Calculated properties

DFT (r2SCAN) run on La2NiSnO6 in P21/c, +0.5% (001) biaxial strain finished: largest spin moment on one atom = 1.659 μB
DFT (PBE) run on BiAlO3 in R32 finished: hole mass (harmonic mean over directions) = 0.956 m_e
DFT (PBE) run on Li4CoF7 in F-43m, +1.5% (001) biaxial strain (remark: doubtful) finished: magnetic moment = 0.33 μB/atom
DFT (PBE) run on V10BSi6 in P-31m finished: largest spin moment on one atom = 0.000 μB
DFT (PBE) run on PbSiCSe in R3m, at 2 gigapascals (remark: doubtful) finished: electron effective mass = 0.15 m_e
DFT (PBE) run on MnPdPtNi in Pmmm, at 16 GPa finished: longest distance from Pt to its first shell of neighbours = 2.671 Å, change in volume = -7.247 %
DFT (PBE) run on NaSbSTe in Pmm2, at 2 gigapascals finished: volume = 25.7 Å³/atom
PET-OMat-S (machine-learned potential) run on TiSiC2 in P63mc finished: volume = 11.9 Å³/atom
PET-OMat-S (machine-learned potential) run on Sc2Nb2AuAg in P-1, P-1 ordering finished: volume = 19.6 Å³/atom
DFT (PBEsol) run on InFe3O6 in R3, +1.5% (0001) biaxial strain finished: volume = 10.7 Å³/atom
PBE+D3(BJ) run on ordered Ga2Se1.5Te1.5 in P2/m, at the lattice parameters of Al4Se3Te3 finished: calculated band gap = 0.00 eV
DFT (PBEsol) run on ordered AlP0.2As0.8 in R3m finished: electron effective mass = 0.32 m_e
DFT (PBE) run on TlNaTiF6 in F-43m finished: formation energy = -2.99 eV/atom
CHGNet 0.3.0 (machine-learned potential) run on zirconium(IV) oxide in Pbcn finished: volume = 13.0 Å³/atom [measured: ZrO2 (P21/c): volume 11.74 Å³/atom (diffraction)]
DFT (PBE) run on cubic inverse perovskite Ba3NSb finished: density = 5.312 g/cm³, mean distance to the nearest neighbour = 3.006 Å, lattice constant a = 5.553 Å, mean distance from the Ba site to its 2 nearest neighbours = 2.776 Å
MACE-MPA-0 (machine-learned potential) run on IrCo2NiAl4 in Pmmm finished: volume = 12.3 Å³/atom